r²SCAN+U gives monoclinic Ni19FeO20 (space group C2/m) a magnetization M of 0.00 μ_B/atom. DFT (r2SCAN) predicts that tetragonal Ta8SiBSb4H2 (space group I422) has a density of 12.29 g/cm^3, a ΔE vs. competing phases of 374 meV atom⁻¹, a cohesion energy of 5.58 eV per atom and a DOS(EF) of 0.59 per eV per atom. DFT (r2SCAN) gives cubic Sm3Al3V2O12 (space group Ia-3d) a density of 5.84 g/cm^3 and a ΔE vs. competing phases of 10 meV atom⁻¹. r²SCAN+rVV10 gives the (011) facet of monoclinic Rh4GeSbAs2 (space group Pm) a specific surface energy of 1.32 J m-2. r²SCAN+rVV10 predicts that tetragonal MgAs2O6 (space group P42/mnm) has an average volume per atom of 9.3 A^3/atom. an estimate of Ce³⁺'s light (PBEsol ΔSCF and a learned potential's force constants, scaled to measurement) predicts that Rb2GdScO4 (space group Pbcm) has an estimated Ce³⁺ 5d→4f emission energy of 1.99 eV. r²SCAN+rVV10 gives Na2CuAs (space group Cmcm) an E_form of -0.45 eV per atom. DFT (r2SCAN) gives the (510) facet of monoclinic LiTa4Os5 (space group C2/m) a specific surface energy of 2.86 J m-2.